Simulation summary

When substitutional Bi on the Mo site (Bi_Mo) (site 2 of 3) in ordered MoSe1.5Te0.5 in Imm2 (12.5% Bi) is calculated with LDA, the computed widest gap near the Fermi level is 0.259 eV and the computed gap between filled and empty levels is 0.000 eV. Experiment gives MoSe1.5Te0.5 (alloy, P63/mmc) an optical gap of 1.42 eV (1 layer, photoluminescence peak).
We ran HSE06+D3(BJ) on Br substituting for Se (site 3 of 4) in In8Te3Se4S in P3m1 (1 in 12) and found that its computed widest gap near the Fermi level is 0.357 eV and its computed gap between filled and empty levels is 0.000 eV.
When a neutral O vacancy in LuScB2O6 in R-3 (40-atom cell) is calculated with r²SCAN0, the computed widest gap near the Fermi level is 4.854 eV and the computed gap between filled and empty levels is 4.854 eV.
When ordered Cd0.5Zn0.5S0.75Te0.25 in P3m1 is calculated with HSE06 (remark: doubtful), the computed widest gap near the Fermi level is 0.439 eV.
When substitutional Bi on the vanadium site (Bi_V) in SrVO3 in P2_1/m (1 in 6) is calculated with HSE06 (remark: doubtful), the computed widest gap near the Fermi level is 1.950 eV.
We ran DD-PBE0 on substitutional Ba on the K site (Ba_K) in KHClI in Pm (1 in 8) and found that its computed widest gap near the Fermi level is 4.958 eV, its net spin moment of the cell is 1 μB and its largest spin moment on one atom is 0.049 μB.
When a neutral Ga interstitial (Ga_i) in defect stannite ZnGa2Se4 (35-atom cell) is calculated with PBEsol, the computed widest gap near the Fermi level is 0.527 eV and the computed gap between filled and empty levels is 0.000 eV. Experiment gives undoped ZnGa2Se4 (defective stannite, I-42m) a band gap of 2.44 eV (single crystal, 0 K, temperature-dependent optical absorption).
When substitutional Ce on the Hf site (Ce_Hf) in t-HfO2 (1 in 8) is calculated with DSH, the computed widest gap near the Fermi level is 6.015 eV and the computed gap between filled and empty levels is 6.015 eV. Measurements on undoped HfO2 (monoclinic, P21/c) find a band gap of 5.7 eV.
We ran r2SCAN on Pt3BSi8P6 in P1 (middle pair) and found that its computed widest gap near the Fermi level is 0.288 eV and its computed gap between filled and empty levels is 0.096 eV.
We ran HSE06 on substitutional Ti on the Mo site (Ti_Mo) (site 1 of 2) in β-MgMoO4 (1 in 4) and found that its computed widest gap near the Fermi level is 2.649 eV, its computed gap between filled and empty levels is 2.531 eV, its net spin moment of the cell is 2 μB and its largest spin moment on one atom is 0.776 μB. Experimentally, undoped MgMoO4 (C2/m) has a band gap of 4.97 eV (single crystal, optical absorption edge).
When substitutional As on the P site (As_P) (site 2 of 2) in MgCu2P2O8 in P1 (1 in 8) is calculated with HSE06 (remark: doubtful), the computed widest gap near the Fermi level is 3.686 eV.
When InAl3As4 in I212121 is calculated with HSE06, the computed widest gap near the Fermi level is 2.097 eV and the computed gap between filled and empty levels is 2.097 eV.